{"formula": "InAl3P2As2", "sg": "Cm", "xc": "LDA", "atomic volume [Å^3/atom]": 22}
{"formula": "AgAu5Sn4Sb4", "sg": "P-1", "xc": "PBEsol", "E_form [eV atom⁻¹]": -0.1}
{"formula": "γ-nickel orthosilicate", "case": "hafnium on the nickel site, 1 in 8", "xc": "r²SCAN+rVV10", "total spin moment ms of the cell [μB]": 12, "maximum atom-resolved spin moment [μB]": 1.627}
{"formula": "BaPd6Si4", "sg": "P-6m2", "case": "arsenic on the silicon site (8-fold site), 1 in 12", "xc": "optB88-vdW", "electronic density of states near the Fermi level (within about 0.4 eV) [states/eV per atom]": 0.432}
{"formula": "CoCu", "sg": "R-3m", "case": "(11-20) facet, 5.0 Å film", "xc": "HSE06", "magnetic moment [μB/atom]": 1.0}
{"formula": "BaSr2FeSn2O9", "sg": "P-3m1", "xc": "HISS", "remark": "doubtful: the cell and its end members may not have kept one structure", "ΔE_mix vs. P-3m1 Sr3FeSn2O9 and P-3m1 Ba3FeSn2O9 [meV per atom]": 1.256}
{"formula": "TiTaMoIr", "case": "(110)-oriented film, about 9 Å thick, with Rh for the outermost Ir", "xc": "SG4", "electronic density of states near the Fermi level (within about 0.2 eV) [states/eV per atom]": 0.681}
{"formula": "Mg6Sn5Bi", "sg": "C2/m", "case": "germanium on the tin site (site 3 of 3), 1 in 10", "xc": "optB86b-vdW", "remark": "doubtful: it includes the strain energy of another functional's geometry", "energy of substitution [eV]": 0.2}
{"formula": "SbAsSe4", "sg": "Cm", "xc": "B1WC", "remark": "doubtful: it includes the strain energy of another functional's geometry", "ΔE_mix vs. C2/m AsSe2 and C2/m SbSe2 [meV per atom]": 8.733}
{"formula": "SrAg2S2", "sg": "P-3m1", "xc": "DD-RSH-CAM", "calculated largest energy gap near the Fermi level [eV]": 2.363, "calculated occupied-unoccupied gap [eV]": 2.363}
{"formula": "K2AuI5", "sg": "C2/m", "xc": "HSE06", "conduction-band effective mass [mₑ]": 0.18}
{"formula": "CaPtPdGa2", "sg": "P4/nmm", "case": "(100) surface, 4.1 Å film", "xc": "r2SCAN", "average nearest-neighbor distance ⟨dNN⟩ [Å]": 2.575, "film thickness (nucleus to nucleus) [Å]": 2.627, "shortest interatomic distance [Å]": 2.472}
{"formula": "Ca2Au2PSb", "sg": "P3m1", "case": "(11-20) facet, 4.4 Å film", "xc": "PBEsol", "surface energy γ [J/m²]": 0.8}
{"formula": "Si (silicon)", "sg": "P2_1/m", "xc": "PBEsol", "atomic volume [Å^3/atom]": 21, "lab value": "Si (Fd-3m): volume 20.02 Å³/atom (298 K, diffraction)"}
{"formula": "LiSn3BiTe5", "sg": "R3m", "xc": "r2SCAN", "E_form [eV atom⁻¹]": -0.4}
{"formula": "LaAuAsH", "sg": "P3m1", "xc": "PET-OMat-S+D3(BJ) (machine-learned potential)", "K0 [GPa]": 86}
{"formula": "ZnAl2SiAs4", "sg": "I-42m", "xc": "LDA", "E_form [eV atom⁻¹]": -0.3}
{"formula": "Ga8P2As3Sb3", "sg": "P3m1", "case": "neutral antimony antisite on the arsenic site (site 2 of 3), 48-atom cell, from the pure elements", "xc": "TM", "remark": "doubtful: it includes the strain energy of another functional's geometry", "defect formation enthalpy ΔHf [eV]": 0.4}
{"formula": "BaRh2Zn", "sg": "R3m", "case": "(11-20) facet, 10.9 Å film", "xc": "r2SCAN", "average nearest-neighbor distance ⟨dNN⟩ [Å]": 2.625, "film thickness (nucleus to nucleus) [Å]": 9.158, "shortest interatomic distance [Å]": 2.454}
{"formula": "Ba2UCuO6", "sg": "I4/m", "case": "(100) facet, 5.7 Å film", "xc": "PBEsol", "E_vac − E_CBM [eV]": 3.9}
{"formula": "FeSi2 (iron disilicide)", "sg": "P4/mmm", "case": "(101) facet, 7.1 Å film", "xc": "r2SCAN", "average nearest-neighbor distance ⟨dNN⟩ [Å]": 2.268, "film thickness (nucleus to nucleus) [Å]": 5.624, "shortest interatomic distance [Å]": 2.233}
{"formula": "B-tantalum pentoxide", "case": "neutral interstitial hydrogen atom, 28-atom cell, Ta-rich", "xc": "r2SCAN", "defect formation enthalpy ΔHf [eV]": 1.1}
{"formula": "Co2Pt2Cu", "sg": "Imm2", "case": "(110) surface, 4.3 Å film", "xc": "SOGGA", "calculated E_gap [eV]": 0.0}
{"formula": "BaRh2Ge2", "sg": "I4/mmm", "case": "(101) surface, 7.9 Å film", "xc": "LDA", "remark": "doubtful: it includes the strain energy of another functional's geometry", "surface energy γ [J/m²]": 1.4}